Within rev-vdW-DF2, HfS4Ti (P-3m1, No. 164) (remark: without LO-TO splitting) is found to have a highest zone-center phonon frequency of 350 cm-1. H3ISr2 (P-3m1, No. 164) (uniaxial [1-100] strain of +2%) was studied in PBE, where its calculated smallest direct gap equals 2.562 eV. Within vdW-DF2, C15 CaIr2 (Fd-3m, No. 227) is found to have a density of states within about 0.2 eV of the Fermi level of 1.090 states/eV per atom, a shear modulus (Hill average) of 46.72 GPa, a Young's modulus (Hill average) of 125.4 GPa, an elastic constant C11 of 177.9 GPa, an elastic constant C12 of 109.7 GPa and an elastic constant C44 of 57.71 GPa. Within PBE, B2N3Sc (P3m1, No. 156) is found to have a formation energy of -0.71 eV/atom. PbSi4C5 (R3m) (-1.2% biaxial strain in the (0001) plane) was studied in PBE, where its lattice constant a equals 3.179 Å, its lattice constant c equals 40.12 Å, its density equals 5.385 g/cm³, its mean distance to the nearest neighbour equals 1.910 Å, its shortest distance from C to its first shell of neighbours equals 1.833 Å and its longest distance from C to its first shell of neighbours equals 1.940 Å. Within PBE, MgO6Sn2Zn (R3, No. 146) is found to have a volume of 11.8 Å³/atom. CdK4P2 (R-3m, No. 166) (uniaxial [0001] strain of +2%) was studied in LDA, where its lattice constant a equals 5.490 Å, its lattice constant c equals 27.01 Å, its density equals 2.337 g/cm³, its mean distance to the nearest neighbour equals 2.871 Å, its shortest distance from P to its first shell of neighbours equals 2.382 Å and its longest distance from P to its first shell of neighbours equals 2.382 Å. In the lab, unstrained CdK4P2 (R-3m) shows a = 5.681 Å (single crystal, single-crystal X-ray diffraction). GeMnS2 (C2/m, No. 12) was studied in LDA (remark: doubtful: it includes the strain energy of another functional's geometry), where its formation energy equals -0.44 eV/atom. Within GFN1-xTB (tight binding), AsGa2P (P-4m2, No. 115) (constrained to the In2PAs lattice) (remark: without LO-TO splitting) is found to have a highest zone-center phonon frequency of 231 cm-1. Within LDA, rock-salt HfN (Fm-3m) (at 10 GPa) is found to have a density of states within about 0.2 eV of the Fermi level of 0.284 states/eV per atom and a mean Fermi velocity of 11.51 10⁵ m/s. A two-dimensional crystal of S3SeW2 (uniaxial Δa/a0 = +4%, with a the shortest lattice vector) was studied in Stillinger-Weber (force field), where its energy relative to the unstrained cell equals 16.64 meV/atom and its uniaxial stress, positive in tension equals 4.468 N/m. Li2NbO6Ta (R3, No. 146) was studied in LDA, where its volume equals 10.7 Å³/atom.